Simulation summary

When Ba3Mn2O8 (R-3m) is measured, the volume is 15.53 Å³/atom (295 K, diffraction). r2SCAN+U predicts that Ba3Mn2O8 [R-3m] has a volume per atom of 15.6 Å3/atom. r2SCAN gives CuHg2GaS4 [I-42m] a volume per atom of 22.1 Å3/atom. As measured, SiP (Cmc21) has a volume of 20.64 Å³/atom (293 K, diffraction). r2SCAN predicts that SiP [R3m] has a volume per atom of 21.5 Å3/atom. r2SCAN+rVV10 predicts that Mg4MnTe5 [I-4] has a volume per atom of 33.0 Å3/atom. r2SCAN gives Ruddlesden–Popper Sr4Cr3O10 a volume per atom of 11.8 Å3/atom. HSE06 predicts that Hf15SiO32 [P1] has a volume per atom of 11.4 Å3/atom. r2SCAN predicts that V12FeGe3 [Pmmm] has a volume per atom of 13.1 Å3/atom. r2SCAN predicts that Hf4Ir7Si6 [Im-3m] has a volume per atom of 15.2 Å3/atom. r2SCAN predicts that Ca3NbO6 [R-3] has a volume per atom of 14.3 Å3/atom. Measurements on V4O9 (Pnma) find a volume of 11.76 Å³/atom (diffraction). r2SCAN gives V4O9 [Pnma] a volume per atom of 11.6 Å3/atom. r2SCAN gives CaAl4 [I4/mmm] a volume per atom of 21.0 Å3/atom. r2SCAN gives Mg2NbN3 [C2/c] a volume per atom of 10.4 Å3/atom. r2SCAN predicts that LiWRu2 [Fm-3m] has a volume per atom of 13.5 Å3/atom. r2SCAN gives Ba4Zn [I4/mmm] a volume per atom of 52.5 Å3/atom. r2SCAN+rVV10 gives CdSnSbP [Cc] a volume per atom of 29.4 Å3/atom. Experiment gives SiO2 (C2/c) a volume of 11.45 Å³/atom (diffraction). r2SCAN gives coesite (SiO2) a volume per atom of 11.5 Å3/atom. r2SCAN predicts that PtTe5 [P-3m1] has a volume per atom of 31.3 Å3/atom. r2SCAN+rVV10 gives Sb8Se3S9 [P-1] a volume per atom of 25.4 Å3/atom. r2SCAN gives Y2O2Te [I4/mmm] a volume per atom of 19.2 Å3/atom. r2SCAN+U predicts that K2Fe4O7 [P-31m] has a volume per atom of 12.4 Å3/atom. r2SCAN+U predicts that Ga2VO4 [P4122] has a volume per atom of 10.4 Å3/atom. r2SCAN predicts that Hg2Cd3SeS4 [Imm2] has a volume per atom of 26.3 Å3/atom. r2SCAN+U+rVV10 gives Mg3NiO4 [Pm-3m] a volume per atom of 9.2 Å3/atom. r2SCAN gives Fe3Ga2 [R-3m] a volume per atom of 13.7 Å3/atom. r2SCAN+rVV10 gives LaAs5O9 [Cm] a volume per atom of 16.4 Å3/atom. r2SCAN predicts that NaGeN [P63mc] has a volume per atom of 14.1 Å3/atom. r2SCAN predicts that Sc3Co2 [R-3] has a volume per atom of 17.8 Å3/atom. r2SCAN predicts that Cu3Ag [P4/nmm] has a volume per atom of 12.9 Å3/atom. r2SCAN predicts that Ni7B3 [P63mc] has a volume per atom of 8.9 Å3/atom. r2SCAN+U+rVV10 predicts that Cu6Mn9O20 [Cm] has a volume per atom of 10.3 Å3/atom. r2SCAN+rVV10 predicts that chalcopyrite CdSnAs2 has a volume per atom of 28.0 Å3/atom. r2SCAN+U predicts that RbFeTi3O8 [Cm] has a volume per atom of 11.9 Å3/atom.